HSE06 gives Ba3Ga2O6 [I4/mmm] a formation energy per atom of -2.36 eV/atom.

LDA gives KInO$_2$ [#33] a formation energy per atom of -1.77 eV/atom.

PBEsol gives Y$_2$RhGe [#38] a formation energy per atom of -0.88 eV/atom.

r²SCAN gives antifluorite dicalcium silicide a formation energy per atom of -0.55 eV/atom. When Ca2Si (Pnma) is measured, the formation enthalpy is -168 kJ/mol, or -0.5804 eV/atom (powder, 298 K, Knudsen effusion mass spectrometry and microbalance).

r2SCAN+rVV10 gives WCo$_2$Ni [#123] a formation energy per atom of 0.11 eV/atom.

PET-OMAD-S (machine-learned potential) gives sylvanite AuAgTe$_4$ a formation energy per atom of -0.05 eV/atom.

PBEsol predicts that NbPtGe [#11] has a formation energy per atom of -0.48 eV/atom.

LDA predicts that Sc$_3$Zr [#123] has a formation energy per atom of 0.02 eV/atom.

rMS-RPBEl predicts that LaPd$_4$Zn$_2$ [#139] (remark: doubtful: it includes the strain energy of another functional's geometry) has a formation energy per atom of -0.63 eV/atom.

r²SCAN gives Y$_2$TiInN [#123] a formation energy per atom of -1.10 eV/atom.

OFR2 predicts that Pb$_2$HfGeN$_4$ [#8] has a formation energy per atom of -0.44 eV/atom.

MS-B86bl predicts that RhIr$_2$Mg$_3$ [#123] has a formation energy per atom of -0.23 eV/atom.

RPA@r2SCAN predicts that TaAu [P4/mmm] has a formation energy per atom of -0.01 eV/atom.

r²SCAN gives Hf$_2$Ru [#164] a formation energy per atom of -0.34 eV/atom.

PBEsol gives tungsten triselenide [#74] a formation energy per atom of -0.08 eV/atom.

PBEsol predicts that LaPt2Si [R-3m] has a formation energy per atom of -1.02 eV/atom.

r²SCAN predicts that Ag$_2$CuIn [#139] has a formation energy per atom of 0.03 eV/atom.

LDA gives ScBi$_2$SbS$_6$ [#1] a formation energy per atom of -0.76 eV/atom.

optB88-vdW predicts that ZrRuNiGa [#216] has a formation energy per atom of -0.50 eV/atom.

HSE06 predicts that Ag2P2O7 [C2/m] has a formation energy per atom of -1.40 eV/atom.

rVV10 predicts that Cd2Hg2SSe2Te [C2] (remark: doubtful: it includes the strain energy of another functional's geometry) has a formation energy per atom of -0.31 eV/atom.

r2SCAN+rVV10 gives SiSbH [#156] a formation energy per atom of 0.16 eV/atom.

r²SCAN gives Mg$_2$IrAl$_3$ [#166] a formation energy per atom of -0.44 eV/atom.

PBEsol predicts that CdSn$_3$S$_4$ [#123] has a formation energy per atom of -0.47 eV/atom.